tetragonal Ca3ScPt4 (space group P4/mmm, tetragonal); HSE06; computed band gap 0.00 eV
Cu8Ru (space group I4/mmm); HSE06; average volume per atom 12.2 Å³/atom
wadsleyite (Mg2SiO4); r2SCAN; average volume per atom 9.6 Å³/atom [observed: volume 9.61 Å³/atom (diffraction)]
trigonal Cd2Hg4Se3Te3 (space group P3m1, trigonal); r2SCAN; Voigt–Reuss–Hill shear modulus 13.76 GPa; isotropic Young's modulus in the Voigt–Reuss–Hill (VRH) scheme 37.42 GPa; elastic constant C11 67.61 GPa; elastic constant C12 35.44 GPa; elastic constant C13 30.59 GPa; elastic constant C33 71.51 GPa
Al4As3Sb (space group R3m), +2% uniaxial strain along [0001]; HSE06; mean ε_trans -0.389 %
orthorhombic ZrSi2 (space group Cmcm, orthorhombic); LDA (remark: doubtful: the k-mesh, or the interpolation on it, may be too coarse); density of states within about 0.2 eV of the Fermi energy 0.262 states/eV per atom
Pd2SSe (space group P-4m2); GAM; ΔH_f -0.16 eV per atom
hexagonal MnSe (space group P63/mmc, hexagonal), parallel spins; mBEEF (remark: doubtful: it relaxed to a cell whose proportions differ from the given one's by over 8%); magnetic moment 2.50 μB/atom
hexagonal Sc5In3 (space group P63/mcm, hexagonal); MACE-MPA-0 (machine-learned potential); bulk modulus B_0 63 GPa
triclinic Ba2Cu2Cd2Te5 (space group P1, triclinic), at 1 GPa; PBEsol; hole conductivity effective mass (directional harmonic mean) 0.351 m0
tetragonal Fe5Ga (space group P4/mmm, tetragonal); PBEsol+DMFT; maximum dynamically screened moment of a d shell in the paramagnetic state 2.151 Bohr magnetons; largest instantaneous d-shell moment m_inst 2.532 Bohr magnetons
TiMoCN (space group R3m), at 9 GPa; PET-MAD-S 1.6 (machine-learned potential); average volume per atom 9.7 Å³/atom
rhombohedral SrPtCl6 (space group R-3m, rhombohedral); optB88-vdW (remark: doubtful); m_e* 0.41 m0
orthorhombic CaPb2Hf3O9 (space group Cmmm, orthorhombic), at 3 GPa; r2SCAN (remark: doubtful); hole conductivity effective mass (directional harmonic mean) 1.648 m0
AgCuHgZrS4 (space group I-4); HSE06; computed lowest direct bandgap 1.725 eV
Mg4Ta2O9 (space group P-3c1), P-3c1 order with 17% unlike pairs; SCAN (remark: doubtful: it includes the strain energy of another functional's geometry); E − E(P-3c1 order, 50% unlike pairs) 207.6 meV per atom
Ba3BiAs4 (space group Immm), +2.25% uniaxial strain along [001]; r²SCAN+SOC; computed band gap 0.00 eV
orthorhombic RbCuCaS2 (space group Cmme, orthorhombic); PBEsol; ΔH_f -1.18 eV per atom
monoclinic CoNiF5 (space group C2/c, monoclinic); PBE+U; average volume per atom 12.5 Å³/atom
rhombohedral BaBi2Ga2O7 (space group R32, rhombohedral); r2SCAN; ΔH_f -1.94 eV per atom
tetragonal CSe2 (space group P42/mnm, tetragonal), at 4 GPa; LDA; average volume per atom 21.3 Å³/atom
WRu6Ti5 (space group Cmmm); HSE06; ΔH_f -0.79 eV per atom
coronene (C24H12), at 2 GPa; LDA; computed lowest direct bandgap 2.442 eV [observed: C24H12 (P21/c): optical gap 2.8 eV (film, 100 nm, electron energy-loss spectroscopy)]
monoclinic AuGaSTe (space group Cc, monoclinic); LAK; m_e* 0.39 m0